First-principles data

DFT-r2SCAN gives Ta3NbC4 [Pm-3m] a volume of 11.2 Å³ per atom. DFT-r2SCAN gives TiNi₅Cu₂ [#139] a volume of 11.2 Å³ per atom. DFT-PBEsol predicts that CeRu₂P₂ [#139] has a volume of 15.6 Å³ per atom. PET-MAD-S 1.6 (machine-learned potential) predicts that Ra2BiSb3O12 [C2] has a volume of 16.7 Å³ per atom. DFT (LDA) gives L10 VPt a volume of 13.5 Å³ per atom. When it is measured, the volume is 14.08 Å³/atom (diffraction). WC predicts that Nb₆CoRh [#200] has a volume of 16.3 Å³ per atom. DFT-PBEsol predicts that Zn₃Se₂Te [#186] has a volume of 24.2 Å³ per atom. DFT-r2SCAN predicts that BaPbHgO₂Br₂ [#8] has a volume of 25.3 Å³ per atom. DFT-r2SCAN predicts that CoInAgCu2 [Cmcm] has a volume of 14.7 Å³ per atom. DFT-PBEsol predicts that Au₆In₃Sb₂ [#14] has a volume of 21.4 Å³ per atom. DFT-HSE06 gives MgZr₅ScSn [#38] a volume of 22.5 Å³ per atom. DFT-PBEsol gives Ba₂Pt₂Al₃ [#12] a volume of 23.3 Å³ per atom. DFT-HSE06 gives BaMnAl₃ [#221] a volume of 21.0 Å³ per atom. DFT-r2SCAN gives La₁₂PdAuIn₄ [#189] a volume of 32.1 Å³ per atom. DFT-r2SCAN gives Pd₄Pt₅ [#139] a volume of 15.1 Å³ per atom. DFT-PBEsol predicts that Co₂IrPdSi₂ [#115] has a volume of 13.4 Å³ per atom. DFT-PBEsol predicts that CsGaH₂ [#11] has a volume of 21.6 Å³ per atom. DFT-PBEsol gives Ba₃In₂As₄ [#12] a volume of 30.3 Å³ per atom. DFT-HSE06 gives AuCuIn₄ [#123] a volume of 22.5 Å³ per atom. DFT-HSE06 predicts that Na2LaSbTeS3 [Pm] has a volume of 26.4 Å³ per atom. MACE-MPA-0+D3(BJ) (machine-learned potential) predicts that ordered Cs₁.₅Rb₀.₅CaH₄ [#38] has a volume of 21.8 Å³ per atom. DFT-PBEsol predicts that Sc₄TiO₄Se₄ [#12] has a volume of 16.1 Å³ per atom. SevenNet-0 (machine-learned potential) gives HfZr₃InBi [#38] a volume of 23.2 Å³ per atom. DFT-r2SCAN gives ordered NiSi₀.₁₂₅Ge₀.₈₇₅ [#146] a volume of 12.6 Å³ per atom. DFT-r2SCAN predicts that NbPd₃Au₅ [#44] has a volume of 16.6 Å³ per atom. optPBE-vdW predicts that AgPtCu₁₀ [#139] has a volume of 13.0 Å³ per atom. PET-OMat-S (machine-learned potential) gives Ir₄Co [#166] a volume of 13.9 Å³ per atom. SevenNet-0 (machine-learned potential) gives Co₄Ni [#71] a volume of 10.9 Å³ per atom. DFT-PBEsol gives ordered W₀.₈Mo₀.₂ [#87] a volume of 15.6 Å³ per atom. DFT-r2SCAN gives BaLa₄ [#139] a volume of 40.9 Å³ per atom. DFT-PBEsol gives ordered Y₂Te₀.₅S₀.₅Se₂ [#8] a volume of 28.0 Å³ per atom. MACE-MPA-0 (machine-learned potential) gives Ag2Cu2Cd2SnGeSe8 [C2] a volume of 26.4 Å³ per atom.